With DFT-HSE06, we obtain for monoclinic Cu2SiS3 an atomic volume of 17.8 Å³/atom.
Calculations on rhombohedral Mo15Sn2Se19 (space group R-3c) (-1% biaxial strain in the (0001) plane) with GFN1-xTB (tight binding) yield an atomic volume of 22.3 Å³/atom.
Calculations on tetragonal Zr3TiPt4Pd8 (space group I4/mmm) with PET-OMat-S (machine-learned potential) yield an atomic volume of 16.1 Å³/atom.
Calculations on Ca4Se3 (space group R-3m) (+0.5% biaxial strain in the (11-20) plane) with PET-OMAD-S (machine-learned potential) yield an atomic volume of 28.3 Å³/atom.
Calculations on monoclinic AuZnInSe3 (space group Cm) (P1 order with 57% unlike pairs) with PET-OMAD-S (machine-learned potential) yield an atomic volume of 25.2 Å³/atom.
With DFT-PBEsol, we obtain for CsCl-type MgY an atomic volume of 26.5 Å³/atom. Measurements on MgY (Pm-3m) find a volume of 27.20 Å³/atom (diffraction).
Calculations on rhombohedral calcium fluorosilicate (space group R-3) with SevenNet-l3i5+D3(BJ) (machine-learned potential) yield an atomic volume of 13.5 Å³/atom.
Calculations on orthorhombic Ti3Nb3Ge4 (space group Amm2) (-2% biaxial strain in the (001) plane) with DFT-PBEsol yield an atomic volume of 15.5 Å³/atom.
Calculations on V6MnCo (space group Cmmm) (at 10 GPa) with DFT-HSE06 yield an atomic volume of 11.6 Å³/atom.
With GAM, we obtain for SbGa2NAs2 (space group Imm2) an atomic volume of 22.5 Å³/atom.
Calculations on rhombohedral CdCr2VO6 (space group R3) (R3 order with 100% unlike pairs) with PET-OMat-S (machine-learned potential) yield an atomic volume of 11.1 Å³/atom.
Calculations on Ni2AgSn (space group Ama2) (at 2 GPa) with DFT-HSE06 yield an atomic volume of 14.4 Å³/atom.
Calculations on orthorhombic barium dititanate (space group Pnma) with DFT-r2SCAN yield an atomic volume of 13.8 Å³/atom. Experimentally, BaTi2O5 (C2) has a volume of 12.70 Å³/atom (293 K, diffraction).
Calculations on wurtzite aluminum arsenide (space group P6_3mc) (-2% uniaxial strain along [0001]) with rSCAN yield an atomic volume of 22.6 Å³/atom. Measurements on unstrained AlAs (F-43m) find a volume of 22.67 Å³/atom (diffraction).
With MEAM (force field), we obtain for B19 VPt (+2.4% uniaxial strain along [100]) an atomic volume of 14.2 Å³/atom. When unstrained VPt (P4/mmm) is measured, the volume is 14.08 Å³/atom (diffraction).
With DFT-r2SCAN, we obtain for MgY3Rh3Zn2 (space group Amm2) an atomic volume of 19.3 Å³/atom.
Calculations on hexagonal Sc5Ge3 (space group P6_3/mcm) (-1.5% biaxial strain in the (0001) plane) with PET-OMAD-S (machine-learned potential) yield an atomic volume of 19.1 Å³/atom.
With r2SCAN+rVV10, we obtain for trigonal WMo2O8 (space group P-3m1) (+3% biaxial strain in the (001) plane) an atomic volume of 14.3 Å³/atom.
With Tersoff (force field), we obtain for SC16 gallium arsenide (-4.5% uniaxial strain along [111]) an atomic volume of 20.3 Å³/atom. Experimentally, unstrained GaAs (F-43m) has a volume of 22.59 Å³/atom (diffraction).
Calculations on rhombohedral SrAsH (space group R3m) (+0.75% biaxial strain in the (0001) plane) with PET-OMat-S+D3(BJ) (machine-learned potential) yield an atomic volume of 21.7 Å³/atom.
With DFT-PBEsol, we obtain for trigonal Ta2WN3 (space group P3) (-3% biaxial strain in the (0001) plane) an atomic volume of 10.7 Å³/atom.
Calculations on cubic trinickel silicide (space group Pm-3m) (+2% biaxial strain in the (110) plane) with MS2 yield an atomic volume of 10.5 Å³/atom.
Calculations on tetragonal zinc sulphide (space group P4_2/mnm) with DFT-PBEsol yield an atomic volume of 20.3 Å³/atom. In the lab, ZnS (8-layer polytype, P63mc) shows a volume of 19.71 Å³/atom (diffraction).
Calculations on YAgO2 (space group R-3m) with DFT-r2SCAN yield an atomic volume of 16.5 Å³/atom.
With N12, we obtain for hexagonal LiBa2AuAs2 (space group P-6m2) an atomic volume of 26.6 Å³/atom.
With DFT-HSE06, we obtain for tetragonal BaNb5O8 (space group P4/m) (+0.75% biaxial strain in the (001) plane) an atomic volume of 12.9 Å³/atom.
Calculations on hexagonal PtAs (space group P6_3/mmc) with DFT-HSE06 yield an atomic volume of 17.5 Å³/atom.
With DFT-PBEsol, we obtain for orthorhombic lead iron tantalate (space group Pmm2) (+1% uniaxial strain along [001]) (remark: not the ground state) an atomic volume of 12.7 Å³/atom.
With DFT-PBEsol, we obtain for post-perovskite magnesium metagermanate (+1% biaxial strain in the (100) plane) an atomic volume of 9.4 Å³/atom. Measurements on unstrained MgGeO3 (C2/c) find a volume of 10.88 Å³/atom (293 K, diffraction).
Calculations on orthorhombic La3Ni2Ge2 (space group Immm) with PET-OMat-S (machine-learned potential) yield an atomic volume of 23.8 Å³/atom.
Calculations on KSeO2F (space group P21/m) with SevenNet-0 (machine-learned potential) yield an atomic volume of 20.1 Å³/atom.
With PET-OMat-S (machine-learned potential), we obtain for orthorhombic Cu3AsTe4 (space group Pmn2_1) (+1.5% biaxial strain in the (001) plane) an atomic volume of 27.7 Å³/atom.